HgZnSSe (#6), (010) slab, 6.0 Å film by DFT-PBEsol → calculated direct gap Eg,dir 1.673 eV
Rb2AgPS4 (#2), (001) slab, 10.1 Å film by DFT-HSE06 → calculated direct gap Eg,dir 3.455 eV; vs experiment: bulk Rb2AgPS4 (P-1): band gap 2.6 eV (298 K, diffuse reflectance)
Mg5Se4Te (I-4m2), (100) surface, 8.6 Å film by HSE12s → calculated direct gap Eg,dir 2.923 eV
YMoN3 (#26), (110) slab, 12.1 Å film by DFT-HSE06 → calculated direct gap Eg,dir 2.312 eV
NaPSe3 (#12), (010) slab, 7.7 Å film by HSEsol → calculated direct gap Eg,dir 2.214 eV
Cs2TlSb (#44) by DFT-HSE06 → calculated direct gap Eg,dir 0.927 eV
RbKMgH4 (#107) by sX-LDA → calculated direct gap Eg,dir 4.060 eV
FrRb2TaTe4 (I-42m) by DFT-r2SCAN → calculated direct gap Eg,dir 1.660 eV
LaH2Cl (R-3m), sheet, 1 layer by HISS → calculated direct gap Eg,dir 3.972 eV, reciprocal of the direction-averaged inverse hole effective mass 0.279 m0
Sn3S4Se2 (#146) by HSE06+D3 → calculated direct gap Eg,dir 2.188 eV
SrAgBi (#186), (11-20) slab, 7.3 Å film by DFT-HSE06 → calculated direct gap Eg,dir 0.377 eV
α-Mg2C3, (100) slab, 10.5 Å film by DFT-r2SCAN → calculated direct gap Eg,dir 1.663 eV
Pb3SSeTe (#11) by mBEEF → calculated direct gap Eg,dir 1.252 eV
RbLiGeF6 (P312) by HISS+SOC → calculated direct gap Eg,dir 9.965 eV
Al2CS (#122), (110) slab, 5.3 Å film by DFT-HSE06 → calculated direct gap Eg,dir 1.743 eV
LiP (#14) by DFT-HSE06 → calculated direct gap Eg,dir 1.793 eV
RbTl2F7 (#65), (100) slab, 3.4 Å film by DFT-HSE06 → calculated direct gap Eg,dir 3.981 eV
Hf2ZrSnS8 (#12) by rVV10 → calculated direct gap Eg,dir 0.811 eV
Sn3Se3S (#11), atomically thin sheet, 2 layers by DFT (LDA) → calculated direct gap Eg,dir 0.425 eV
CaAlAsO (#186) by sX-LDA → calculated direct gap Eg,dir 2.700 eV
Rb2YScS4 (#164), (11-20) slab, 9.8 Å film by DFT-HSE06 → calculated direct gap Eg,dir 2.920 eV
GaAl2As3 (#156), (11-20) slab, 8.0 Å film by HSE06@PBE → calculated direct gap Eg,dir 2.136 eV
LiLuSTe (P3m1), (11-20) surface, 8.2 Å film by HISS+SOC → calculated direct gap Eg,dir 3.389 eV
Ag2S3 (#43), (010) slab, 12.3 Å film by DFT-PBEsol → calculated direct gap Eg,dir 1.341 eV